crystal & space group & case & method & remark & result & lab value \\
\hline
Ag$_2$PbZrS$_2$Se$_2$ & C2 & - & WC & doubtful: the gap is so narrow that the bands may be crossed or inverted & calculated band gap 0.02 eV & - \\
NiAs-type NbS & - & -2% uniaxial strain along [1-100] & DFT (r2SCAN) & - & average DOS within approximately ±0.2 eV of the Fermi level 0.636 states/eV per atom; average Fermi velocity 5.447 10⁵ m/s; strain energy 3.132 meV per atom; σ$_{uniaxial}$ (tensile > 0) -3.450 GPa & - \\
Ta$_2$NbOs$_3$Rh$_6$ & C2/m & - & DFT (r2SCAN) & - & average DOS within approximately ±0.4 eV of the Fermi level 0.656 states/eV per atom; max. Γ phonon freq. (computed cell) 239.0 cm-1; TaOsRh$_2$–NbOsRh$_2$ mixing energy (P4/mmm endmembers as reference) -0.077 meV per atom & - \\
SrBaO$_4$ & C2/m & - & DFT (r2SCAN) & - & directional harmonic mean hole mass ⟨1/m$_h$*⟩⁻¹ 2.981 m0 & - \\
Be2AgGaSe4 & I-42m & - & MACE-MPA-0+D3(BJ) (machine-learned potential) & - & average volume per atom 20.5 Å³/atom & - \\
TiRhAl5 & P4/mmm & - & hybrid DFT (HSE06) & - & E$_f$ -0.66 eV atom⁻¹ & - \\
post-perovskite MgGeO$_3$ & - & - & DD-RSH-CAM & - & calculated band gap 6.48 eV & MgGeO3 (Pbca): optical gap = 5.68 eV (polycrystal, 295 K, diffuse reflectance) \\
ilmenite NiTiO3 & R-3 & -0.5% uniaxial strain along [0001] & hybrid DFT (HSE06) & not the ground state & maximum site-projected spin moment 1.739 Bohr magnetons; strain energy 0.186 meV per atom; σ$_{uniaxial}$ (tensile > 0) -1.188 GPa & unstrained NiTiO3 (ilmenite, R-3): ordered moment = 2.25 μB (for Ni) \\
Mn$_2$CoRu$_3$Sn$_2$ & Fmmm & - & DFT (r2SCAN) & - & average DOS within approximately ±0.4 eV of the Fermi level 0.694 states/eV per atom; spin polarization ratio near the Fermi energy 7.34 %; max. Γ phonon freq. (computed cell) 278.9 cm-1; maximum site-projected spin moment 3.772 Bohr magnetons; MnCo$_2$Sn–MnRu$_2$Sn mixing energy (P4/mmm endmembers as reference) 25.73 meV per atom & - \\
Li2O & Pnma & - & LC-ωPBE & - & calculated band gap 13.23 eV & Li2O (Fm-3m): band gap = 8.0 eV \\
K2HfCl2I4 & C2/m & +2.4% uniaxial strain along [001], other dimensions held & MVS & - & calculated band gap 2.90 eV & - \\
BeCd$_3$S$_2$Se$_2$ & R3m & - & DFT (PBEsol) & - & average volume per atom 23.5 Å³/atom & - \\
ScInN$_2$ & Pmn2$_1$ & - & DFT (PBEsol) & - & E$_f$ -0.84 eV atom⁻¹ & - \\
Ca$_2$VN$_3$ & C2/c & - & hybrid DFT (HSE06) & - & lowest zone-center optical phonon frequency (negative if imaginary) -289.3 cm-1 & - \\
monoclinic TlK$_2$RbBr$_4$ & P2/m, no. 10 & +1.2% (001) biaxial strain & DFT (PBEsol) & - & calculated band gap 3.61 eV & - \\
LiYSe$_2$ & I4$_1$/amd & - & hybrid DFT (HSE06) & - & lowest zone-center optical phonon frequency (negative if imaginary) 77.57 cm-1 & - \\
Ga$_3$AlBP$_5$ & Imm2 & on the lattice of Ga3AlBAs5 & HISS & - & calculated minimum direct band gap 1.967 eV & - \\
Ga$_4$BAs$_5$ & I$\bar{4}$m2 & +1% uniaxial strain along [100] & CHGNet 0.3.0 (machine-learned potential) & without LO-TO splitting & highest-frequency Γ mode without LO–TO splitting 364 cm-1 & - \\
Co$_4$Ni & Immm & +1.2% biaxial strain in the (100) plane & DFT (PBEsol) & - & lowest zone-center optical phonon frequency (negative if imaginary) 118.9 cm-1 & - \\
TaAsO$_5$ & P4/nmm & -1.2% uniaxial strain along [110] & DFT (r2SCAN) & - & lowest zone-center optical phonon frequency (negative if imaginary) -85.05 cm-1; mean high-frequency relative permittivity 3.946; isotropically averaged refractive index n(λ → ∞) 1.986 & - \\
Cd2Fe3Si & R-3m & - & HISS & - & net spin moment 1.42 Bohr magnetons per atom & - \\
Be$_5$SSe$_4$ & R3m & - & DFT (PBEsol) & - & calculated minimum direct band gap 3.667 eV & - \\
Ag$_2$TiSeTe$_2$ & Cmc2$_1$ & - & HISS+SOC & - & average volume per atom 29.6 Å³/atom & - \\
MgYPdCu & F$\bar{4}$3m & - & DFT (r2SCAN) & - & average DOS within approximately ±0.2 eV of the Fermi level 0.610 states/eV per atom; average Fermi velocity 6.151 10⁵ m/s; intraband plasma frequency ω$_p$ (isotropic average) 6.166 eV; direction-averaged ρλ 9.062 10⁻¹⁶ Ω m² & - \\